Simulation summary

epsilon-Cu₃Sn in #59, (100) surface, t_film = 6.3 Å; PW91 (remark: doubtful: it includes the strain energy of another functional's geometry); γ_surf: 0.7 J/m^2
InGaNAs in P3m1; PBEsol; frequency of the lowest Γ-point optical mode (negative values denote imaginary frequencies): 67.25 cm^-1
SnSi₂S₆ in #5; PBEsol; calculated density: 2.958 g/cm3; mean nearest-neighbour (NN) spacing: 2.167 Å; unit-cell edge length a: 10.80 Å; b-axis length: 5.567 Å; c lattice constant: 6.865 Å; β (conventional cell): 92.33 deg
ordered In₀.₅Ga₀.₅Se in #164, point defect Cd_Ga, -1.2% (0001) epitaxial strain, dopant fraction 1/8; PBE+D3(BJ); unit-cell edge length a: 3.847 Å; c lattice constant: 16.41 Å; mean dopant–neighbour distance over the 4 closest atoms: 2.652 Å; volume change per atom: -1.345 %
Na₂LiRh₃O₆ in #12, (010) surface, t_film = 14.1 Å; r2SCAN0 (remark: doubtful: the step to a band edge, which was taken from another method's bands, may not hold here); EA: 2.5 eV
Ca₆SiCO₂ in #225; MACE-MPA-0 (machine-learned potential); volume: 20 Å3/atom
hafnium(IV) nitride (Hf₃N₄) in #141, point defect Bi_Hf (4-fold site), 1-in-12 replacement; LAK (remark: doubtful: it includes the strain energy of another functional's geometry); energy of substitution: 6.7 eV
Be₅CdO₆ in #8; MACE-MPA-0 (machine-learned potential); volume: 8 Å3/atom
CdTiCl₆ in #5; LAK; calculated lowest direct bandgap: 2.362 eV
Sb₂SSeTe in #160, two-dimensional structure, 2-layer; HSE03 (remark: doubtful); EA: 4.6 eV
YAlSi in Cmcm, (100) surface, 4.0 Å film; PBEsol; work function: 3.6 eV
cubic Laves phase ZrCo₂, point defect Nb_Zr, 25% Nb-doped; PBEsol; density of states within about 0.4 eV of the Fermi energy: 1.297 states/eV per atom
ordered In₀.₅Ga₀.₅S₀.₁₂₅Se₀.₈₇₅ in #156; MACE-MPA-0+D3(BJ) (machine-learned potential); heat of formation: -0.5 eV atom⁻¹
sphalerite (zinc sulfide); PBEsol; volume: 19 Å3/atom; vs experiment: volume 19.09 Å³/atom (diffraction)
beta-germanium nitride in #176, neutral point defect Geᵢ, 28 atoms per supercell; LDA; calculated widest band gap in the vicinity of the Fermi level: 2.034 eV; calculated electronic gap between occupied and empty levels: 0.000 eV
AuCuO₄F₂ in #5, two-dimensional structure, 1L nanosheet; r2SCAN+D3(BJ) (remark: doubtful: it includes the strain energy of another functional's geometry); heat of formation: -0.4 eV atom⁻¹
HfSnO₄ in #65, (010) surface, t_film = 13.7 Å; PBE (remark: doubtful: it includes the strain energy of another functional's geometry); γ_surf: 1.1 J/m^2
InGaAs2 in P3m1; PBE; unit-cell edge length a: 4.213 Å; c lattice constant: 6.954 Å
Rb2Bi3 in Fmmm, neutral Rb vacancy (10-fold site), 30-atom cell; PBE; average nearest-neighbor outward relaxation at the defect site: 0.038 Å; maximum atomic displacement in the host lattice: 0.150 Å
cadmium telluride (CdTe), (110) surface, t_film = 6.9 Å; PBEsol; EA: 3.7 eV; vs experiment: CdTe (F-43m): electron affinity 4.5 eV (300 K)
ordered Hf₀.₅Zr₀.₅Se₂ in #166, (11-20) surface, t_film = 7.4 Å; r2SCAN; work function: 4.9 eV
CrMoCN in #156; PBE (remark: doubtful); density of states within about 0.2 eV of the Fermi energy: 0.511 states/eV per atom; mean magnitude of the group velocity on the Fermi surface: 3.935 10⁵ m/s
CuAlI4 in C2/m; PET-OMAD-S+D3(BJ) (machine-learned potential); heat of formation: -0.7 eV atom⁻¹
Pt₂Pd₄Si₃ in #38, point defect Sb_Si (next to 5 Pd and 4 Pt), 8.33% Sb-doped; r2SCAN; unit-cell edge length a: 3.643 Å; b-axis length: 11.28 Å; c lattice constant: 6.451 Å; mean dopant–neighbour distance over the 9 closest atoms: 2.641 Å; volume change per atom: 2.516 %
GeSiCSn in #156, (11-20) surface, t_film = 3.7 Å; r2SCAN; calculated E_gap: 0.9 eV
GaAl5N6 in P3m1, neutral Al vacancy (site 1 of 5), 48-atom cell; PBEsol (remark: doubtful: the moment doesn't fit the electron count, so bands are partly filled on this k-mesh); total spin magnetic moment of the cell: 1.425 μB; highest spin moment of any atom: 0.319 μB
K₄PtPd in #166; PBEsol; unit-cell edge length a: 5.350 Å; c lattice constant: 26.21 Å; calculated density: 3.510 g/cm3; mean nearest-neighbour (NN) spacing: 3.249 Å; minimum nearest-neighbour distance: 3.227 Å
Si6GeC3Sn2 in P1; PBEsol (remark: doubtful: the cell and its end members may not have kept one structure); enthalpy of mixing ΔH_mix from the Cm end members Si₃Ge₂Sn and Si₃C₂Sn: 64.06 meV per atom
Ge₃HfSi₂N₈ in #5; PET-MAD-S 1.6+D3(BJ) (machine-learned potential); heat of formation: -0.8 eV atom⁻¹
α-molybdenum diboride in #191, (10-11) surface, t_film = 10.2 Å; LDA; work function: 5.2 eV
cuprous oxide (Cu₂O) in #224, (111) surface, t_film = 7.4 Å; PET-OMAD-S (machine-learned potential); γ_surf: 0.9 J/m^2
Li₂GeWO₆ in #148; LDA; hole eff. mass (directional harmonic avg.): 2.169 mₑ